Computed values

Calculations on Fe2CoPd2Ni3 [C2/m] with SevenNet-0 (machine-learned potential) yield a lowest optical phonon at the zone centre (negative if imaginary) of 38.14 cm⁻¹.

With GGA-PBEsol, we obtain for C2 Si1 Zr1 [P3m1] (biaxial ε_∥ = +1%, (0001) plane) a lowest optical phonon at the zone centre (negative if imaginary) of 38.73 cm⁻¹.

Calculations on Al1 C2 Mn2 [Cmmm] with MACE-MPA-0 (machine-learned potential) (remark: doubtful: it relaxed to a cell whose proportions differ from the given one's by over 8%) yield a lowest optical phonon at the zone centre (negative if imaginary) of -274.8 cm⁻¹.

With PET-MAD-S 1.6 (machine-learned potential), we obtain for Au1 Cu1 Sb4 Y2 [P-4m2] a lowest optical phonon at the zone centre (negative if imaginary) of 22.14 cm⁻¹.

With MEAM (force field), we obtain for Co1 Fe1 Ni2 [P4mm] a lowest optical phonon at the zone centre (negative if imaginary) of 116.5 cm⁻¹.

Calculations on wurtzite AlP with GGA-PBE yield a lowest optical phonon at the zone centre (negative if imaginary) of 105.3 cm⁻¹, a mean electronic relative permittivity of 8.213, a long-wavelength refractive index (mean over directions) of 2.866 and a birefringence (extraordinary less ordinary index) of 0.061. Measurements on AlP (F-43m) find an electronic permittivity of 7.54. Measurements on AlP (zincblende, F-43m) find a refractive index of 3 (at 500 nm).

With GGA-PBE, we obtain for zircon-type ZrSiO4 (-3% strain applied along the [110] axis) a lowest optical phonon at the zone centre (negative if imaginary) of 130.9 cm⁻¹, a mean electronic relative permittivity of 4.168 and a long-wavelength refractive index (mean over directions) of 2.042. In the lab, unstrained ZrSiO4 (zircon, I41/amd) shows an electronic permittivity of 3.84 (at optical frequencies, approximate) and a refractive index of 1.94 (at 589 nm, mean over optical directions).

With GGA-PBEsol, we obtain for Ag1 Al3 [P4/mmm] a lowest optical phonon at the zone centre (negative if imaginary) of 75.54 cm⁻¹.

With GGA-PBE, we obtain for Cd1 Cu1 O2 [P4/mmm] a lowest optical phonon at the zone centre (negative if imaginary) of -180.1 cm⁻¹.

With GGA-PBE, we obtain for a nanosheet of Ga1 S1 a lowest optical phonon at the zone centre (negative if imaginary) of 68.35 cm⁻¹.

With LDA, we obtain for δ-WN [P-6m2] (+0.8% uniaxial strain along [1-100]) a lowest optical phonon at the zone centre (negative if imaginary) of 497.0 cm⁻¹.

With GGA-PBEsol, we obtain for trigonal Te a lowest optical phonon at the zone centre (negative if imaginary) of 80.18 cm⁻¹.

Calculations on ordered Sn0.5Ge0.5 [P63mc] (-0.8% strain applied along the [11-20] axis) with r²SCAN yield a lowest optical phonon at the zone centre (negative if imaginary) of 40.90 cm⁻¹.

With MACE-MPA-0 (machine-learned potential), we obtain for Ca1 La2 O6 Zr1 [P21/c] a lowest optical phonon at the zone centre (negative if imaginary) of 61.32 cm⁻¹.

With GGA-PBEsol, we obtain for ordered ZnS0.5Se0.5 [R3m] (+1.6% strain applied along the [0001] axis) a lowest optical phonon at the zone centre (negative if imaginary) of 61.39 cm⁻¹.

Calculations on In2Al3PAs4 [Cm] with MACE-MPA-0 (machine-learned potential) yield a lowest optical phonon at the zone centre (negative if imaginary) of 54.28 cm⁻¹.

With optB88-vdW, we obtain for NbP [I41md] (at 5 GPa) a lowest optical phonon at the zone centre (negative if imaginary) of 178.5 cm⁻¹.

With GGA-PBEsol, we obtain for marcasite FeS2 [Pnnm] a lowest optical phonon at the zone centre (negative if imaginary) of 208.9 cm⁻¹.

Calculations on Mn2 Ti2 V1 Zn3 [Amm2] with MACE-MPA-0 (machine-learned potential) yield a lowest optical phonon at the zone centre (negative if imaginary) of 68.32 cm⁻¹.

With PBE+D3, we obtain for wurtzite CdSe [P63mc] (+3% uniaxial strain along [0001], other dimensions held) a lowest optical phonon at the zone centre (negative if imaginary) of 29.37 cm⁻¹.

Calculations on a nanosheet of Cl1 Sc1 Te1 (ε_biax = +3% in plane) with GGA-PBE yield a lowest optical phonon at the zone centre (negative if imaginary) of 109.7 cm⁻¹.

With LDA, we obtain for Al1 Ga2 O6 Sc1 [Cm] a lowest optical phonon at the zone centre (negative if imaginary) of 107.3 cm⁻¹.

Calculations on wurtzite Si0.5Ge0.5 [P63mc] (biaxial ε_∥ = +2%, (0001) plane) with GFN1-xTB (tight binding) yield a lowest optical phonon at the zone centre (negative if imaginary) of 63.82 cm⁻¹.

Calculations on TaNb3O8 [P2/m] with SevenNet-0 (machine-learned potential) yield a lowest optical phonon at the zone centre (negative if imaginary) of 58.55 cm⁻¹.